DFT results

| Crystal | Space group | System | Theory | Remark | Result | lab value |
|---|---|---|---|---|---|---|
| ScBi2AlO6 | R3 | - | MACE-MPA-0+D3(BJ) (machine-learned potential) | - | Hill-averaged shear modulus GH 58.91 GPa; VRH Young's modulus 150.4 GPa; elastic stiffness coefficient c11 235.0 GPa; elastic stiffness coefficient c12 112.5 GPa; elastic stiffness coefficient c13 48.21 GPa; elastic stiffness coefficient c33 162.4 GPa | - |
| chalcopyrite GaAgTe2 | - | - | DFT-PBEsol | - | volume 29.8 Å³ per atom | volume 29.51 Å³/atom (diffraction) |
| Ta2NbRu3 | P4/mmm | (110) surface, 8.6 Å film | DFT-PBEsol | - | E_vac − EF 4.63 eV | - |
| Zn4MnSe5 | Cm, No. 8 | substitutional indium impurity at the zinc site (site 1 of 4), 1 out of 12 | DFT-PBE | doubtful: the moment doesn't fit the electron count, so bands are partly filled on this k-mesh | total spin moment per cell 14.12 μB; largest local spin magnetic moment μ_spin 4.143 μB | - |
| GeP | C2/m, No. 12 | nanosheet, N = 2 layers | PBE+D3(BJ) | - | cleaving energy 0.55 J/m2 | - |
| LuIn3 | Pm-3m | (111) surface, 10.3 Å film | DFT (LDA) | - | surface energy σ 0.90 J/m2 | - |
| BiSbTe3 | - | sheet | DFT-PBE | - | heat of formation -0.17 eV atom⁻¹ | - |
| Sn2GeSeTe2 | P21/m, No. 11 | - | SevenNet-0 (machine-learned potential) | - | heat of formation -0.28 eV atom⁻¹ | - |
| HfNi3 | R-3m | - | r2SCAN+rVV10 | - | DOS within ~0.4 eV of EF 0.251 states/eV per atom | - |
| Ge3Sc6Sb6As2Te19 | Cm, No. 8 | close dopant pair | rVV10 | - | calculated HOMO-LUMO energy gap ΔEHL 0.000 eV | - |
| Al2AgTi(110) slab | P4/mmm, No. 123 | 8.1 Å thick | EAM (force field) | - | surface energy σ 1.05 J/m2 | - |
| Nb2Se3 | P21/m | - | DFT-r2SCAN | - | DOS within ~0.2 eV of EF 0.465 states/eV per atom | - |
| rock-salt BiLu(001) slab | - | 9.2 Å thick | PET-OMat-S (machine-learned potential) | - | surface energy σ 0.46 J/m2 | - |
| AlIn2P2As | P3m1, No. 156 | neutral arsenic-site vacancy, 24 atoms per supercell | DFT-HSE06 | doubtful | total spin moment per cell 0.500 μB; largest local spin magnetic moment μ_spin 0.061 μB | - |
| SnSi2Ge3 | Cm, No. 8 | substitutional boron impurity at the silicon site (site 2 of 3), 1 out of 12 | r2SCAN+rVV10 | - | calculated largest spacing between adjacent energy levels near the Fermi level 0.344 eV; calculated HOMO-LUMO energy gap ΔEHL 0.000 eV | - |
| GaInS3(10-10) slab | R32, No. 155 | 3.7 Å thick | DFT-PBEsol | - | mean nearest-neighbour (NN) spacing 2.359 Å; film thickness (nucleus to nucleus) 2.802 Å; minimum distance between any two atoms 2.273 Å | - |
| hcp Sc(0001) slab | - | 10.3 Å thick | DFT-PBE | - | mean nearest-neighbour (NN) spacing 3.151 Å; film thickness (nucleus to nucleus) 7.612 Å; minimum distance between any two atoms 3.151 Å | - |
| tetragonal ZrO2 | - | neutral zirconium-site vacancy, 24 atoms per supercell | PBE0 | - | calculated HOMO-LUMO energy gap ΔEHL 2.868 eV; total spin moment per cell 4 μB; largest local spin magnetic moment μ_spin 0.692 μB | - |
| Mn3Al | Fm-3m | (110) surface, 6.1 Å film | DFT-PBE | not the ground state; doubtful: the cells may be in different spin or electronic states, so their differences needn't come from the stated change | DOS within ~0.2 eV of EF 0.922 states/eV per atom; degree of spin polarisation around EF 0.64 %; largest local spin magnetic moment μ_spin 2.859 μB | - |
| TaNbC | P3m1 | (11-20) surface, 4.7 Å film | DFT-r2SCAN | - | surface energy σ 3.37 J/m2 | - |
| Na6O2BrCl | Fm-3m, No. 225 | - | DFT-r2SCAN | - | unit-cell parameter a 8.990 Å | - |
| SnNiCu2(010) slab | P21/m, No. 11 | 6.4 Å thick | DFT-PBEsol | - | E_vac − EF 4.73 eV | - |
| SiO2 | I-4m2, No. 119 | neutral oxygen-site vacancy (site 3 of 3), 30-atom host supercell, O-rich regime | rSCAN | doubtful: it includes the strain energy of another functional's geometry | defect formation energy 6.30 eV | - |
| Sn4S7Se | Cm | sheet, 2 layers | HSE06@PBE | - | calculated energy band gap 1.84 eV | - |
| AlScY2N4 | R3m, No. 160 | - | PET-OMAD-S (machine-learned potential) | without LO-TO splitting | maximum zone-center phonon frequency (no LO-TO splitting) 647 cm-1 | - |
| Al2In3P5 | Imm2, No. 44 | - | SevenNet-0 (machine-learned potential) | - | shear sound speed (polycrystalline) 2.801 km/s; ΘD (elastic) 323.3 K | - |
| As2Te3 | C2/m, No. 12 | - | DFT (LDA) | - | volume 26.8 Å³ per atom | volume 28.25 Å³/atom (diffraction) |
| AlScN2(110) slab | P4/mmm, No. 123 | 4.3 Å thick | DFT-PBEsol | - | conduction band minimum below the vacuum level 2.47 eV | - |
| Ta2MgO6(001) slab | P42/mnm, No. 136 | 4.6 Å thick | DFT (LDA) | - | ionisation energy 7.70 eV | - |
| GeSb2Se2Te2 | R3m | sheet, 1 layer | HSEsol | doubtful | conduction band minimum below the vacuum level 4.11 eV | - |
| InAlSc4N6 | C2/m, No. 12 | - | DFT (LDA) | - | average electron effective mass 0.40 m0 | - |
| Al2CuTi(100) slab | Pmn21, No. 31 | 8.2 Å thick | DFT-PBEsol | - | surface energy σ 1.76 J/m2 | - |